Calculated properties

Crystal & Symmetry & System & Functional & Remark & Result & experiment \\
\hline
HgZn3S2Se2 & Cm & -0.75% uniaxial strain along [100] & DFT (PBEsol) & - & volume per atom 22.1 Å³/atom & - \\
Ta$_4$WN$_5$ & P$\bar{6}$m2 & under uniaxial strain of -2% in the [0001] direction & PET-OMat-S (machine-learned potential) & - & volume per atom 10.7 Å³/atom & - \\
Mg$_6$AlSn & P$\bar{6}$m2 & - & DFT-LDA & - & theoretical electronic band gap 0.00 eV & - \\
α-quartz SiO2 & P3221 & +3% uniaxial strain along [0001] & PBE0@PBE & - & theoretical minimum direct energy gap 8.447 eV & unstrained SiO2 (P42/mnm): optical gap = 8.75 eV (single crystal, 290 K, optical absorption threshold) \\
zinc-blende SiGe & F$\bar{4}$3m & - & DFT-LDA & - & theoretical electronic band gap 0.49 eV & Si0.5Ge0.5 (alloy, amorphous): optical gap = 1.43 eV (film, hydrogenated a-Si,Ge:H, about 50 at.% Ge, magnetron sputtered, Tauc plot) \\
K$_2$TaNbO$_6$ & R3m & - & MACE-MPA-0 (machine-learned potential) & - & volume per atom 13.4 Å³/atom & - \\
HfZr2MoC2N2 & Cm & +2.25% biaxial strain in the (001) plane, other dimensions held & r2SCAN meta-GGA & - & theoretical electronic band gap 0.00 eV & - \\
K$_2$TeBrF$_6$ & Fm$\bar{3}$m & - & optB88-vdW & - & volume per atom 23.4 Å³/atom & - \\
NbW$_2$Mo$_2$ & Fmmm & - & DFT (PBE) & - & DOS within ~0.2 eV of E$_F$ 0.492 states/eV per atom & - \\
CdZn$_3$S$_4$ & P3m1 & +2% equibiaxial strain in (0001), other strain components zero & DFT (PBEsol) & - & average electron effective mass 0.15 m0 & - \\
β-AgBiSe$_2$ & - & (11$\bar{2}$0) plane strained biaxially by +1.2% & DFT (PBEsol) & - & theoretical electronic band gap 0.00 eV & unstrained AgBiSe2 (P-3m1): band gap = 0.6 eV (at an unstated temperature) \\
hexagonal Y$_2$O$_3$ & P$\bar{3}$m1 & - & SCAN & - & theoretical electronic band gap 4.71 eV & Y2O3 (cubic, Ia-3): band gap = 5.6 eV \\
B2 ScRu & Pm$\bar{3}$m & - & PET-OMAD-S (machine-learned potential) & - & volume per atom 15.8 Å³/atom & volume = 16.43 Å³/atom (diffraction) \\
Cu$_2$CdSnO$_4$ & P$\bar{3}$m1 & - & r2SCAN meta-GGA & - & magnetization M 0.00 μ_B/atom & - \\
Ag$_3$Bi$_2$AsS$_6$ & P$\bar{3}$m1 & - & r2SCAN meta-GGA & doubtful: it includes the strain energy of another functional's geometry & ΔH$_f$ -0.22 eV atom⁻¹ & - \\
cubic SrNbO$_3$ & - & under uniaxial strain of -0.5% in the [110] direction & r2SCAN meta-GGA & - & total energy per atom referenced to zero strain 0.194 meV per atom; uniaxial stress σ (positive in tension) -0.968 GPa & - \\